HSE06 hybrid DFT run on trigonal RbMgSbI6 [P312] finished: mean atomic volume = 47 Å³ per atom
r2SCAN meta-GGA run on orthorhombic AlAg [Pmmn] finished: mean atomic volume = 16 Å³ per atom [observed: AlAg (R-3m): volume 17.18 Å³/atom (diffraction)]
r2SCAN-L run on cubic KBaBi [F-43m] finished: mean atomic volume = 48 Å³ per atom
DFT (PBEsol) run on C40 WSi2 finished: mean atomic volume = 13 Å³ per atom [observed: WSi2 (I4/mmm): volume 13.48 Å³/atom (diffraction)]